Calculated properties

| Compound | Space group | System | Functional | Remark | Electron affinity [eV] | experiment |
|---|---|---|---|---|---|---|
| monoclinic gallium sesquioxide(100) slab | - | t_film = 18.2 Å | PBE+D3(BJ) | - | 5.21 | electron affinity 4 eV (single crystal, (100) face, photoemission spectroscopy) |
| BiSbS3 | - | nanosheet | HSEsol | - | 5.04 | - |
| Ge5SSe2Te2 | Cm | (010) surface, 4.0 Å film | HSEsol | - | 3.54 | - |
| wurtzite aluminum monophosphide(10-10) slab | - | t_film = 16.8 Å | PBE0@PBE | - | 3.27 | - |
| ZrSnS2Se2 | Pm | sheet, 2 layers | HSE | doubtful | 6.18 | - |
| orthorhombic Cd3SSe2(100) slab | Imm2 | t_film = 4.3 Å | HSE06@PBE | - | 3.60 | - |
| monoclinic Ge4S2SeTe | Pm | nanosheet, 2 ML | HSE06@PBE | doubtful | 3.31 | - |
| GaS | - | As substituting for S in a sheet, under +1.2% of biaxial strain in its plane, 12.5% As | GGA-PBE | - | 5.70 | - |